Calculated properties

Crystal; Space group; Method; Result; lab value
Mg₂SnS₄; Pnma; HSE06; "calculated smallest direct band-gap energy Eg,dir 3.24 eV; calculated Eg (with SOC) 3.22 eV"; band gap = 2.05 eV (orthorhombic, approximate)
Mn₂Ga₂S₅; P3̄m1; r²SCAN; calculated smallest direct band-gap energy Eg,dir 1.00 eV; smallest direct gap = 1.92 eV (powder, diffuse reflectance)
Sr3Nb2O8; R-3m; HSE06; calculated smallest direct band-gap energy Eg,dir 5.89 eV; -
Ag10GaAl5F28; P4/m; HSE06; "calculated smallest direct band-gap energy Eg,dir 3.80 eV; calculated Eg (with SOC) 3.73 eV"; -
WP₆O₉; P6₃/mmc; HSE06; "calculated smallest direct band-gap energy Eg,dir 2.93 eV; calculated Eg (with SOC) 2.90 eV"; -
Ag₂CrS₂F; P3̄m1; HSE06; calculated smallest direct band-gap energy Eg,dir 1.58 eV; -
MgGaI₃; Pnma; HSE06; calculated smallest direct band-gap energy Eg,dir 3.49 eV; -
Li2Mo3Se3S; P1; HSE06; calculated smallest direct band-gap energy Eg,dir 2.14 eV; -